Calculated properties

We ran rVV10 on ordered Sn0.25Ge0.75Se0.5Te0.5 in Pm and found that its frequency of the lowest Γ-point optical mode (negative values denote imaginary frequencies) is 16.45 1/cm. When CaLi4B2O6 in Pnnm (+3% biaxial strain in the (100) plane) is calculated with PBE (remark: doubtful), the directional harmonic mean hole mass ⟨1/mh*⟩⁻¹ is 3.917 m_0. We ran HSE06@PBE on rock-salt AgCl in Fm-3m (+0.75% uniaxial strain along [110]) and found that its computed Eg^dir is 4.681 eV. Measurements on unstrained AgCl (Fm-3m) find a smallest direct gap of 5.1 eV (roughly, at an unstated temperature, from the absorption edge). We ran rev-vdW-DF2 on ordered MoS0.5Te1.5 in P3m1 (remark: doubtful: the gap is so narrow that the bands may be inverted) and found that its directional harmonic mean hole mass ⟨1/mh*⟩⁻¹ is 1.251 m_0.